Rh7Bi4S4 (C2/m): calculated and measured properties

Debye temperature. Calculations give 229 K with DFT-r2SCAN. Experiment gives 196 K (monoclinic, single crystal, calorimetric, low-temperature specific heat).